Calculated properties

We ran HSE06 hybrid DFT on hexagonal potassium barium ruthenium oxide (KBa3Ru2O9) [#194] and found that its theoretical band gap is 0.00 eV. We ran DFT (PBE) on CuNi2S4 [Fd-3m] and found that its volume is 15.8 Å³ per atom. We ran r2SCAN meta-GGA on hexagonal yttrium titanium oxide (Y3TiO6) [#189] (biaxially strained by +2.25% in the (0001) plane, cell otherwise fixed) (remark: doubtful) and found that its energy relative to the unstrained cell is 11.13 meV/atom. When SrCu2Sb2 [P4/nmm] (-1% biaxial strain in the (001) plane) is calculated with revTPSS, the theoretical band gap is 0.00 eV. In experiments on unstrained SrCu2Sb2 (P4/nmm), the band gap is 0 eV (a metal, no gap).